Calculated properties

Q: What does r2SCAN+rVV10 give for Ag₂Hg₂CdTe₄ (space group I4̄2m)?
A: The cell volume per atom is 29.2 Å³/atom.

Measurements on MoO2 (P21/c) find a volume of 10.96 Å³/atom (diffraction).
Q: What does r²SCAN give for MoO2 (space group I41/a)?
A: The cell volume per atom is 11.0 Å³/atom.